hafnium zirconium carbide HfZrC₂ (R3̄m, #166), (112̄0) surface plane, 6.6 Å thick by PBE (remark: doubtful) → average DOS within approximately ±0.2 eV of the Fermi level 0.244 states/eV per atom
ruthenium cobalt silicide RuCoSi₂ (P2₁, #4) by optB88-vdW → magnetization M 0.16 Bohr magnetons per atom
Si₃Ge₃N₈ (C2, #5) by revTPSS (remark: doubtful) → harmonic average of the effective mass of holes over crystal directions 1.392 m₀
Cd₃MgZn₂S₄Se₂ (P3m1, #156) by PBEsol → alloy formation enthalpy from the P3m1 parent compounds Cd₃Zn₃S₄Se₂ and Cd₃Mg₃S₄Se₂ 13.45 meV/atom
zirconium tantalum carbide ZrTa₂C₃ (Pmmn, #59), (010) surface plane, 9.1 Å thick by rev-vdW-DF2 (remark: doubtful: it includes the strain energy of another functional's geometry) → surface energy 1.85 J/m^2
Hf₃S₅Se (Cm, #8), free-standing 2D crystal, 2L by vdW-DF-cx → harmonic average of the effective mass of holes over crystal directions 0.228 m₀
WSSe (P6̄m2, #187) by PBE0 → calculated maximum bandgap in the neighbourhood of the Fermi energy 2.116 eV, calculated energy gap between occupied and unoccupied states 2.116 eV [lab value: WSSe (P3m1): optical gap = 1.9 eV (film, 1 layer, 0 K, photoluminescence)]
Sb₂SeTe₂ (C2/m, #12) by PET-MAD-S 1.6+D3(BJ) (machine-learned potential) → bulk modulus K 31 GPa [lab value: Sb2SeTe2 (R-3m): bulk modulus = 44 GPa (powder, high-pressure X-ray diffraction)]
vanadium tin selenide VSnSe₄ (P2/m, #10), free-standing 2D crystal, 1-layer by PBE+D3(BJ) → average DOS within approximately ±0.2 eV of the Fermi level 0.502 states/eV per atom, spin polarization near the Fermi level 62.63 %, maximum spin magnetic moment on a single atom 0.960 Bohr magnetons
magnesium tin sulfide Mg₂SnS₃ (P3̄m1, #164), (101̄0) surface plane, 9.8 Å thick by r2SCAN+D3(BJ) → calculated direct gap Eg,dir 1.274 eV
Zn₂TeSe (Cm, #8) by PBE+U → average electron effective mass 0.11 m₀
W₂SSe₃ (P2₁/m, #11) by GLLB-SC → calculated direct gap Eg,dir 1.545 eV
ScAlN2 (R3m), (11-20) surface, 4.8 Å film by LDA → surface energy 1.88 J/m^2
intermetallic Ti₂MnFe (P4/mmm, #123), Au(Fe) center, (001)-oriented, in-plane biaxial strain of +1.5%, 1 of 8 sites doped by PBE → lattice constant a 3.012 Å, c lattice constant 5.949 Å, average distance from the dopant site to its 8 nearest neighbors 2.705 Å, ΔV_atom/V_atom 0.867 %
scandium gallium nitride Sc₂GaN₃ (I4/mmm, #139), Cd(Ga) center, site fraction 1/5 by PBEsol → lattice constant a 3.134 Å, c lattice constant 13.37 Å, average distance from the dopant site to its 6 nearest neighbors 2.370 Å, ΔV_atom/V_atom 2.145 %
Sc3In2N5 (C2/m), (100) surface, 14.0 Å film by PBEsol → electron affinity χ 3.58 eV
WO₂Br₂ (Pmma, #51), free-standing 2D crystal, 1-layer by PBE → electron affinity χ 6.06 eV
WMoTe4 (P-3m1), neutral Te vacancy (site 3 of 4), 36-atom cell by HSE06@PBE → calculated maximum bandgap in the neighbourhood of the Fermi energy 0.825 eV, calculated energy gap between occupied and unoccupied states 0.825 eV
hafnium titanium oxide HfTiO₄, (001) slab, slab thickness of about 7 Å, surface indexed in the ordered cell by TPSS → electron affinity χ 4.00 eV
sodium lithium rhenium oxide Na₃Li₂ReO₆ (C2, #5) by PBEsol → average electron effective mass 1.74 m₀
intermetallic Mg₅Al₃ (Amm2, #38) by PBE → average distance d_avg from Al to the 12 nearest atoms 3.047 Å
β′-MoO₃ (P2₁/c, #14), neutral Oᵢ center, Mo-rich limit, 32-atom supercell by PET-OMAD-S (machine-learned potential) → E_form 4.20 eV
Cs2Pb2BrCl5 (I4/mmm) by r2SCAN → E_form -1.73 eV atom⁻¹
tin zirconium titanium oxide Sn₂ZrTiO₆ (R3m, #160) by r2SCAN+rVV10 → E_form -2.61 eV atom⁻¹
BN (P6̄m2, #187), free-standing 2D crystal, 2L by LDA → calculated direct gap Eg,dir 4.362 eV [lab value: BN (hexagonal (layered), P63/mmc): smallest direct gap = 6.42 eV (film, 300 K, photocurrent excitation spectroscopy)]
Ir4Mn3Al (Im-3m) by PBEsol → lattice constant a 5.993 Å
CsCl-type LaZn (Pm-3m) by revPBE → average DOS within approximately ±0.4 eV of the Fermi level 0.926 states/eV per atom
intermetallic TiWCu (P3m1, #156) by r2SCAN → average DOS within approximately ±0.4 eV of the Fermi level 0.978 states/eV per atom
Ta2NbGe6, (001) film, about 14 Å thick ({0001} on the underlying hexagonal axes), with Hf for the outermost Ta by PBE → WF 3.84 eV
ScB₃N₄ (Imm2, #44), Si(B) center (site 4 of 4), 8.33% Si doping by LDA → calculated maximum bandgap in the neighbourhood of the Fermi energy 0.307 eV, calculated energy gap between occupied and unoccupied states 0.000 eV
Sr2LaRuO6 (R-3) by MACE-MPA-0 (machine-learned potential) → V/N 15.1 A^3/atom
alpha-NiS(101̄0) surface (P6₃/mmc, #194), 14.9 Å thick by PBE → WF 5.37 eV